formula  space group  case  experiment  functional  result
FeRhCu2  I-4m2, no. 119  -  -  MACE-MPA-0 (machine-learned potential)  lowest optical-branch frequency at the BZ center (negative for an imaginary mode) 133.3 cm⁻¹
LiBa2AgP2 (11-20)  P-6m2, no. 187  film 6.7 angstroms in thickness  -  DFT-HSE06  CBM depth below vacuum 2.02 eV
Bi2Se2Te  R3m, no. 160  2D slab, N = 2 layers  bulk Bi2Se2Te (alloy, R-3m): band gap = 0.25 eV (ARPES at 10-80 K)  HLE17  calculated E_g (direct) 0.829 eV
Ag2HgGeS3Se  Cm, no. 8  -  -  DFT-HSE06  a-axis lattice constant 8.106 Å; unit-cell parameter b 7.997 Å; lattice parameter c 7.175 Å; density 5.713 g/cm^3; mean nearest-neighbour distance 2.376 Å; conventional-cell β 123.9 deg
Ta3VFe4P4  Pm, no. 6  -  -  PET-OMat-S (machine-learned potential)  E_f -0.82 eV/atom
rock-salt CaO  Fm-3m  In substituting for Ca, 1 in 27  -  DFT-PBEsol  substitution energy 4.66 eV
Hf2ZrFe6Al3  Immm, no. 71  -  -  DFT-r2SCAN  calculated bandgap energy 0.00 eV
Zr2TiPdTe8  Pm  sheet, 1 layer  -  r2SCAN+rVV10  density of states N(E) averaged over approximately E_F ± 0.2 eV 0.283 states/eV per atom
Mn3Al9Si  P63/mmc, no. 194  Cr_{Mn} defect, 1 of 6 replaced  -  PET-OMat-S (machine-learned potential)  substitution energy 0.56 eV
Rb4CdP2  R-3m, no. 166  -  -  PBEsol+D3(BJ)  electron effective mass 0.27 m0
CaInO2Cl (100)  C2/m, no. 12  film 16.2 angstroms in thickness  -  DFT-PBEsol  CBM depth below vacuum 4.35 eV
chalcopyrite MgSiP2  I-42d, no. 122  Ca_{Mg} defect, 1 of 10 replaced  -  DFT-PBEsol  substitution energy -0.38 eV
In3AlAs4  I-42m, no. 121  -  -  DFT-r2SCAN  calculated widest DOS gap near the Fermi level E_F 0.677 eV; calculated occupied-unoccupied gap 0.677 eV
IrPt2CuAl8  C222, no. 21  Al_{Pt}⁰ defect (next to 8 Al and 2 Ir), pure-element reservoirs, 36-atom supercell  -  DFT-r2SCAN  E_form 1.49 eV
In4Ga2PAs5  P1, no. 1  Hg_{In} defect (site 1 of 4), 1 of 12 replaced  -  DFT-r2SCAN  calculated occupied-unoccupied gap 0.000 eV
NbMo2ReS8  Pmm2  Se substituting for S (next to 1 Mo and 2 Re), 1 in 16  -  r2SCAN+D3(BJ)  a-axis lattice constant 3.235 Å; unit-cell parameter b 12.00 Å; lattice parameter c 5.567 Å; average distance from the dopant site to its 3 nearest neighbors 2.536 Å; relative change in mean atomic volume 0.568 %